Calculated properties

orthorhombic TaNbRh<sub>2</sub>Pt<sub>2</sub>Zn<sub>2</sub> (C222, orthorhombic) was studied in SevenNet-l3i5 (machine-learned potential), where its volume equals 15.4 Å³ per atom.
monoclinic dimagnesium tricarbide (C2/m, monoclinic) was studied in GGA-PBEsol, where its mean distance from C to its nearest neighbour equals 1.328 Å.
rhombohedral Ga<sub>4</sub>AlBN<sub>6</sub> (R3, rhombohedral) (at 8 GPa) was studied in HSE06+BSE, where its refractive index at 589 nm with excitons equals 2.362.
monoclinic AuAg<sub>2</sub> (C2/m, monoclinic) was studied in r²SCAN, where its volume equals 17.4 Å³ per atom.
Within r2SCAN+SOC, triclinic MgZnSn<sub>2</sub>P<sub>3</sub>Sb (P1, triclinic) (remark: doubtful) is found to have a mean electron mass of 0.10 electron masses.
Within GGA-PBEsol, trigonal CdBe<sub>7</sub>S<sub>5</sub>Se<sub>3</sub> (P3m1, trigonal) (+1.5% biaxial strain parallel to (0001)) is found to have an energy relative to the unstrained cell of 4.032 meV/atom and a mean in-plane stress, positive in tension of 2.574 GPa.
Within GGA-PBEsol, rhombohedral chromium diboride (R-3m, rhombohedral) (in the unit cell of MoB<sub>2</sub>) is found to have a lowest optical phonon at the zone centre (negative if imaginary) of 202.8 cm⁻¹.
PbZnSe2 (I-42d) was studied in GGA-PBEsol (remark: doubtful), where its static permittivity equals 38.1.
trigonal HfV<sub>5</sub> (P-3m1, trigonal) was studied in r²SCAN, where its volume equals 14.7 Å³ per atom.
Within HSE, Heusler ScCu2In (Fm-3m) (-1% biaxial strain in the (001) plane) (remark: without LO-TO splitting) is found to have a top optical phonon of 238 cm⁻¹.
Within PET-MAD-S 1.6 (machine-learned potential), tetragonal BaSrZn (P4/mmm, tetragonal) is found to have a lowest optical phonon at the zone centre (negative if imaginary) of 29.09 cm⁻¹.
Within SOGGA11, W2GeP (P4mm) is found to have a density of states within about 0.2 eV of the Fermi level of 0.355 states/eV per atom and a mean Fermi velocity of 4.917 10⁵ m/s.
orthorhombic lanthanum orthotantalate (-2.4% biaxial strain parallel to (010)) was studied in RS-DDH+SOC, where its calculated smallest direct gap equals 5.655 eV.
monoclinic Cd<sub>4</sub>Zn<sub>2</sub>SeS<sub>3</sub>Te<sub>2</sub> (C2, monoclinic) (-1.5% biaxial strain parallel to (001)) was studied in LAK, where its calculated band gap equals 1.38 eV.
Within optB88-vdW, tetragonal VAu<sub>4</sub> (I4/mmm, tetragonal) (+1.5% biaxial strain parallel to (001)) is found to have a density of states within about 0.2 eV of the Fermi level of 0.669 states/eV per atom.
Within TM, orthorhombic chromium(III) phosphide (Cmcm, orthorhombic) is found to have a volume of 11.5 Å³ per atom. In experiments on CrP (Pnma), the volume is 12.47 Å³/atom (diffraction).
trigonal In<sub>2</sub>Bi<sub>2</sub>Se<sub>5</sub> (P-3m1, trigonal) was studied in vdW-DF-C09, where its volume equals 27.1 Å³ per atom.
Within MACE-MPA-0 (machine-learned potential), orthorhombic YPtNi (Imma, orthorhombic) is found to have a lowest optical phonon at the zone centre (negative if imaginary) of 67.78 cm⁻¹.
trigonal Mg<sub>2</sub>Cd<sub>4</sub>S<sub>3</sub>Se<sub>3</sub> (P3m1, trigonal) (at 1.5 GPa) was studied in GGA-PBEsol (remark: without LO-TO splitting), where its top optical phonon equals 371 cm⁻¹.
Within GLLB-SC, monoclinic Sr<sub>2</sub>Ga<sub>2</sub>Al<sub>2</sub>TeS<sub>7</sub> (Cm, monoclinic) (+2.4% strain along the [100] axis, no transverse cell relaxation) is found to have a calculated band gap of 4.62 eV.
Within PET-OMat-S (machine-learned potential), cubic Ag<sub>3</sub>SbO<sub>4</sub> (P-43n, cubic) (remark: without LO-TO splitting) is found to have a top optical phonon of 637 cm⁻¹.
Within MACE-MPA-0+D3(BJ) (machine-learned potential), Ca3ZnN2O (P4/mmm) (remark: without LO-TO splitting) is found to have a top optical phonon of 685 cm⁻¹.
GaAsSiS (P3m1) was studied in PBEsol on HSE06 bands+SOC, where its electron mobility at 300 K (mean over directions) equals 65.83 cm²/(V s), its electron mobility at 300 K (in the basal plane) equals 55.35 cm²/(V s), its electron mobility at 300 K (along c) equals 86.81 cm²/(V s), its hole mobility at 300 K (mean over directions) equals 156.1 cm²/(V s), its hole mobility at 300 K (in the basal plane) equals 52.87 cm²/(V s) and its hole mobility at 300 K (along c) equals 362.5 cm²/(V s).
Within r2SCAN+rVV10, rhombohedral ScInAl<sub>2</sub>N<sub>4</sub> (R-3m, rhombohedral) is found to have a mean electron mass of 0.53 electron masses.